rSCAN run on intermetallic NiFe (C2/m), +3% [010] uniaxial strain finished: magnetization M = 1.79 Bohr magnetons per atom; vs experiment: unstrained Fe0.5Ni0.5 (alloy, Fm-3m): saturation moment per atom = 1.65 μB (magnetisation)
PET-MAD-S 1.6 (machine-learned potential) run on Pb2SSe, atomically thin sheet, biaxial in-plane strain ε = +1% finished: strain energy = 1.504 meV per atom, mean normal membrane stress (tension positive) = 0.499 N/m
PBE run on iron cobalt gallium carbide Fe3Co3Ga2C (P4mm), (001) plane strained biaxially by -0.5% finished: mean density of states in a window of roughly ±0.2 eV centred on EF = 0.683 states/eV per atom, spin polarization near the Fermi level = -59.95 %, maximum spin magnetic moment on a single atom = 2.445 Bohr magnetons
PBE run on BaSrHfNbO6 (Pmmm) finished: ΔHf = -3.10 eV per atom
rev-vdW-DF2 run on Pb3P2As4Cl4 (P3m1), at a pressure of 6 GPa finished: change in cell volume = -15.69 %
PBE run on mercury zinc chloride HgZnCl4, atomically thin sheet, +0.75% in-plane uniaxial strain perpendicular to the shortest lattice vector finished: calculated smallest direct gap = 2.499 eV
PBE run on Ba2SrSi6N2O12 (P3), at 6 GPa finished: electron effective mass = 0.51 mₑ
MACE-MPA-0 (machine-learned potential) run on SnSi3C4 (P-43m), -0.8% [111] uniaxial strain finished: strain energy = 0.823 meV per atom, axial stress under uniaxial loading (tensile positive) = -2.797 GPa
PW91 run on lanthanum antimonide La2Sb (I4/mmm) finished: mean density of states in a window of roughly ±0.2 eV centred on EF = 1.374 states/eV per atom
GW (G0W0 from PBE) run on RbSnBr3 (Pm-3m), +0.5% biaxial strain in the (111) plane finished: calculated energy band gap = 1.24 eV
MACE-MPA-0 (machine-learned potential) run on lead titanium ruthenium oxide Pb2TiRuO6 (P4/mmm) (remark: without LO-TO splitting) finished: highest Γ-point phonon frequency = 621 cm⁻¹
BLYP run on FeB2 (Pnma), +2% biaxial strain in the (010) plane finished: calculated energy band gap = 0.44 eV
SevenNet-0 (machine-learned potential) run on lead titanium zirconium oxide PbTi2ZrO6 (R32) finished: frequency of the lowest Γ-point optical mode (negative values denote imaginary frequencies) = -205.4 cm⁻¹
PBEsol run on hafnium titanium silicide HfTi3Si4 (Pm), (001) plane strained biaxially by -1% finished: atomic volume = 14.9 A^3/atom
PBE run on indium gallium nitride In5Ga3N8 (P-4) (remark: doubtful: the gap is so narrow that the bands may be inverted) finished: electron effective mass = 0.03 mₑ
MACE-MPA-0 (machine-learned potential) run on H2CdSiO4 (Pm) finished: K0 = 125 GPa
PBE run on H4CoO2BrCl (Cm), ferromagnetic configuration (remark: doubtful) finished: lattice parameter a = 9.080 Å
PBEsol run on hafnium titanium oxide HfTiO4 (P-4m2), lattice fixed to that of HfZrO4 (remark: without LO-TO splitting) finished: highest Γ-point phonon frequency = 636 cm⁻¹
r2SCAN run on strontium tantalum tin oxide Sr2TaSnO6 (P4/mmm) (remark: doubtful: it includes the strain energy of another functional's geometry) finished: ΔHf = -2.81 eV per atom
PW91+SOC run on Al2AsSb (P-4m2), (001) plane strained biaxially by +3% finished: calculated smallest direct gap = 0.447 eV
PET-MAD-S 1.6+D3(BJ) (machine-learned potential) run on LuAgPF (R3m) finished: atomic volume = 16.2 A^3/atom
PBEsol run on GeNiSi (F-43m), (001) plane strained biaxially by -1% finished: theoretical density = 6.273 g/cm3, average nearest-neighbor distance ⟨dNN⟩ = 2.393 Å, min. Ge–1NN distance = 2.393 Å, maximum first-shell bond length around germanium = 2.393 Å, strain along the (001) plane normal = 1.353 %
PBE+D3(BJ) run on In4Ga2P3As3 (Cm) finished: atomic volume = 25.3 A^3/atom
PW91 run on H2TiTeO6 (R-3), lattice fixed to that of H2HfTeO6 finished: calculated smallest direct gap = 2.099 eV